Calculated properties

formula, symmetry, case, lab value, theory, remark, result
RbCdIrCl6, P312, "neutral Cl vacancy, 27-atom cell", -, HSE06, -, calculated largest spacing between adjacent energy levels near the Fermi level 2.827 eV; calculated E_LUMO − E_HOMO 2.827 eV; total magnetization of the cell 1 Bohr magnetons; maximum local spin moment 0.647 Bohr magnetons
Sc3PtGa2Al3, P-62m, "(10-10) surface, 5.8 Å film", -, PBEsol, -, density of states within about 0.2 eV of the Fermi energy 1.172 states/eV per atom
Nb-Ni-Zn compound NbNi₁₄Zn, "P4/mmm, #123", "neutral Zn_Ni center (site 3 of 5), supercell of 32 atoms", -, PBEsol, -, density of states within about 0.4 eV of the Fermi energy 1.303 states/eV per atom; spin polarization ratio near the Fermi energy -35.32 %; total magnetization of the cell 8.544 Bohr magnetons; maximum local spin moment 0.668 Bohr magnetons
Ca-Au-Zn compound Ca₄AuZn, "P4/mmm, #123", -, -, MACE-MPA-0 (machine-learned potential), -, formation energy per atom -0.37 eV per atom
Zr-Ti-Al compound Zr₂TiAl₃, "P6₃/mmc, #194", -, -, r2SCAN, -, density of states within about 0.4 eV of the Fermi energy 0.859 states/eV per atom
omega-phase Ti, -, "W_Ti center (11-fold site), 1 out of 48", -, PBEsol, -, density of states within about 0.4 eV of the Fermi energy 1.181 states/eV per atom
Cu2HfSe3, P-1, "Cl substituting for Se (next to 3 Cu and 3 Hf), 1 in 12", -, r2SCAN+rVV10, -, substitution energy 0.79 eV
silver niobium oxide (AgNbO₃), "P2₁/c, #14", -, "AgNbO3 (Pbcm): volume = 12.15 Å³/atom (292 K, diffraction)", r2SCAN, -, mean atomic volume 12.2 Å³/atom
Heusler Co₂FeSi, -, "Rh_Si center, 1 out of 8", -, PBEsol, -, substitution energy 1.26 eV
Hf-W-Al compound Hf₂WAl₃, "R3̄m, #166", "Sn_Al center, 1 out of 12", -, MS-B86bl, -, density of states within about 0.4 eV of the Fermi energy 0.605 states/eV per atom
Ta-Mo compound Ta₇Mo, "P4/mmm, #123", "Re_Mo center, 1 out of 4", -, r2SCAN, -, length of lattice vector a 4.631 Å; c-axis lattice parameter 6.579 Å; average distance from the dopant site to its 8 nearest neighbors 2.804 Å; atomic volume change ΔΩ/Ω0 -0.293 %
Pb8STe7, P-1, "neutral Te vacancy (site 4 of 4), 32-atom cell", -, SOGGA, -, calculated largest spacing between adjacent energy levels near the Fermi level 0.315 eV; calculated E_LUMO − E_HOMO 0.315 eV
NiAu2Sn4, C2/m, "(001) surface, 17.3 Å film", -, HSE06, -, calculated band gap 0.00 eV
lanthanum bismuth arsenide (La₄BiAs₂), "P2₁/m, #11", "P_As center, 1 out of 8", -, HSE06, -, density of states within about 0.4 eV of the Fermi energy 0.602 states/eV per atom
Ag-Sn compound Ag₄Sn, "I4/m, #87", "(101) slab, t_film = 3.5 Å", -, r2SCAN, -, density of states within about 0.2 eV of the Fermi energy 0.355 states/eV per atom
tantalum tungsten molybdenum sulfide (Ta₂WMoS₈), "Imm2, #44", -, -, HSE06+D3(BJ), -, density of states within about 0.4 eV of the Fermi energy 0.284 states/eV per atom
Sr2ZnPBi, P21/m, "(010) surface, 6.7 Å film", -, r2SCAN+SOC, -, calculated Eg^dir 0.907 eV
8H-ZnS, -, "Bi_S center (site 1 of 4), 1 out of 32", "undoped ZnS (8H, P63mc): band gap = 3.83 eV", r2SCAN, "doubtful: the moment doesn't fit the electron count, so bands are partly filled on this k-mesh", calculated largest spacing between adjacent energy levels near the Fermi level 0.896 eV; calculated E_LUMO − E_HOMO 0.000 eV
gold copper fluoride (AuCuF₆), "P2₁/c, #14", "(010) slab, t_film = 11.0 Å", -, PBEsol, -, E_vac − EF 8.52 eV
Rh3CuAl2, P4/mmm, -, -, BEEF-vdW, -, density of states within about 0.4 eV of the Fermi energy 0.576 states/eV per atom
Y₂CN₂O₂, "P3̄m1, #164", "(112̄0) slab, t_film = 7.4 Å", -, MVS, -, calculated Eg^dir 4.020 eV
La2Pd3NiGa2, P3m1, -, -, r2SCAN+rVV10+SOC, -, density of states within about 0.4 eV of the Fermi energy 0.572 states/eV per atom
AgHg₂GaSe₂S₂, "Fmm2, #42", -, -, PBE0-1/3, doubtful: it includes the strain energy of another functional's geometry, "energy of mixing ΔE_mix (reference states: AgHg₂GaSe₄ and AgHg₂GaS₄, both in space group I4̄2m) 6.056 meV per atom"
Ti-Co-Al compound Ti₂CoAl, "R3m, #160", -, -, HSE06, -, total magnetic moment per atom 0.41 Bohr magnetons per atom